Computed values

Formula & Functional & Result & lab value \\
\hline
B20 CoSi & PBE+D3 & incompressibility 242 GPa & bulk modulus 207 GPa \\
c-BP & SCAN & speed of sound for longitudinal waves 11.7 km s⁻¹; shear wave velocity 7.71 km s⁻¹; Debye temperature 1109 K & Debye temperature 985 K \\